First-principles data

Calculations on Sn3S5Se (space group P3m1, No. 156) (+3% uniaxial strain along [0001], other dimensions held) with HSE06@PBE yield a calculated E_g^dir of 1.926 eV. With PBEsol, we obtain for ScSn2NbO6 (space group Amm2) a calculated E_g^dir of 2.437 eV. With RPBE, we obtain for ordered In1.5Ga0.5O3 (space group R3, No. 146) a calculated E_g^dir of 1.659 eV. With HSE06@PBE, we obtain for ordered Sn0.75Si0.25C (space group P-43m, No. 215) (-0.8% biaxial strain in the (001) plane) a calculated E_g^dir of 2.404 eV. Calculations on Na3SbS3 (space group R3c) (at 2 GPa) with PBEsol yield a calculated E_g^dir of 2.605 eV. With PBE, we obtain for a sheet of CaH4HgO4 a calculated E_g^dir of 1.887 eV. Calculations on GeBi3SbTe7 (space group P3m1) (-0.75% biaxial strain in the (0001) plane) with HSE06@PBE yield a calculated E_g^dir of 0.625 eV. Calculations on stishovite (SiO2) (space group P42/mnm) (+1.5% shear strain between [110] and [001]) with GW (G0W0@PBE) yield a calculated E_g^dir of 7.851 eV. Measurements on unstrained SiO2 (P42/mnm) find an optical gap of 8.75 eV (single crystal, 290 K, optical absorption threshold). With HSE06, we obtain for Ca2OsH6 (space group Fm-3m) (-1% biaxial strain in the (110) plane) a calculated E_g^dir of 4.082 eV. With GLLB-SC, we obtain for a 2D sheet of PbZnTe2 (+0.5% biaxial strain in its plane) a calculated E_g^dir of 1.947 eV. With HSE06, we obtain for ScGa2AlN4 (space group P3m1) (+3.6% biaxial strain in the (0001) plane) a calculated E_g^dir of 3.115 eV. Calculations on a 2D sheet of BiSbTe3 with PW91 (remark: doubtful) yield a calculated E_g^dir of 1.122 eV.